1. zinc-blende aluminium arsenide (F-43m, no. 216): mBJ hole mass (harmonic mean over directions) 0.301 m_e
2. ordered PdGe0.5Si0.5 (Pmc21, no. 26): DFT-PBE formation energy -0.48 eV per atom
3. NaLiTaNbO6 (R3), 1 + 1 superlattice: MACE-MPA-0 (machine-learned potential) volume 11.8 Å³ per atom
4. HgAlGaS4 (P2, no. 3), periodic 2/2 multilayer: MACE-MPA-0 (machine-learned potential) formation energy -0.69 eV per atom
5. ordered In0.5Al0.5S0.25Se0.75 (P3m1, no. 156): PBE+D3(BJ) mean electron effective mass 0.44 electron masses
6. ordered Hf0.5Zr0.5Ge0.5Si0.5O4 (I-4, no. 82), periodic 1/1 multilayer: HSE06@PBE theoretical band gap 6.43 eV
7. ordered CoPdGe0.5Si1.5 (Pm, no. 6): DFT-PBEsol density of states within about 0.4 eV of the Fermi level 0.315 states/eV per atom
8. ordered Si0.5Ge0.5 (P-6m2, no. 187): DFT-PBEsol lattice constant a 3.902 Å, lattice constant c 6.442 Å, density 3.937 g/cm³, mean distance to the nearest neighbour 2.378 Å, mean distance from Ge to its 4 nearest neighbours 2.411 Å
9. cubic BaZrO3 (Pm-3m): MACE-MPA-0 (machine-learned potential) formation energy -3.38 eV per atom [experiment: formation enthalpy -1780 kJ/mol (cubic perovskite, powder, 298.15 K, emf third-law analysis combined with binary oxide data)]
10. stannite-type copper manganese tin selenide: DFT-PBE density of states within about 0.4 eV of the Fermi level 0.236 states/eV per atom, spin polarisation near the Fermi level 11.15 %, largest spin moment on one atom 4.120 μB
11. TaSiC2 (P63mc, no. 186): rSCAN (remark: doubtful: it includes the strain energy of another functional's geometry) formation energy 0.00 eV per atom
12. A15 Nb3Pt (Pm-3n, no. 223): DFT-r2SCAN volume 17.3 Å³ per atom [experiment: volume 17.16 Å³/atom (diffraction)]
13. beta-CuPd, periodic 1/1 multilayer: RPBE (remark: doubtful) density of states within about 0.4 eV of the Fermi level 0.644 states/eV per atom
14. PtNiSe2, 2D form: rSCAN density of states within about 0.2 eV of the Fermi level 0.592 states/eV per atom
15. ordered Mg0.25Zn0.25Cd0.5O (Cm, no. 8), periodic 1/1 multilayer: DFT-PBE mean electron effective mass 0.13 electron masses
16. CoPtNi4Cu2 (P3m1, no. 156), periodic 1/1 multilayer: PET-OMat-S (machine-learned potential) formation energy 0.06 eV per atom
17. rock-salt AlP (Fm-3m): DFT-PBEsol density of states within about 0.4 eV of the Fermi level 0.315 states/eV per atom
18. bismuth sulphide, 2D form, two monolayers in the same orientation, sulfur above sulfur: LDA (VWN) theoretical band gap 0.86 eV
19. dibismuth triselenide, 2D form, bilayer, one layer rotated by 180°, Se directly above Se: DFT-HSE06 theoretical smallest direct gap 1.302 eV
20. Al2NP (R3m, no. 160): MACE-MPA-0 (machine-learned potential) bulk modulus 113 GPa
21. NiZnSb (F-43m): DFT-PBEsol density of states within about 0.4 eV of the Fermi level 0.370 states/eV per atom
22. K2PtSe2 (Immm): DFT (LDA) volume 25.2 Å³ per atom
23. FeCo3 (Pmm2, no. 25): DFT-PBEsol net magnetic moment 1.80 μB per atom
24. LaAg2 (P6/mmm): AM05 volume 23.5 Å³ per atom
25. Zr3CN (R-3, no. 148): DFT (LDA) volume 14.3 Å³ per atom
26. ordered AlAs0.5P0.5 (P3m1, no. 156), periodic 4/4 multilayer: DFT-PBE volume 22.1 Å³ per atom
27. ScAlN2 (P3m1): DFT-PBEsol volume 12.3 Å³ per atom
28. Mo6IrPt (Pm-3, no. 200), periodic 1/1 multilayer: SCAN (remark: doubtful: it includes the strain energy of another functional's geometry) formation energy -0.13 eV per atom
29. ordered GeS0.5Te0.25Se0.25 (Pm, no. 6), periodic 3/3 multilayer: DFT-PBEsol mean distance from Te to its 6 nearest neighbours 2.920 Å, mean distance from Se to its 6 nearest neighbours 2.809 Å
30. ordered Cd0.5Zn0.5S (P-4m2, no. 115): DFT-PBE theoretical band gap 1.37 eV
31. CuGeO2 (P3m1, no. 156): MS2 largest spin moment on one atom 0.213 μB
32. ordered Cd0.25Mg0.75Se0.5S0.5 (Cm, no. 8), periodic 1/1 multilayer: PET-MAD-S 1.6+D3(BJ) (machine-learned potential) volume 24.7 Å³ per atom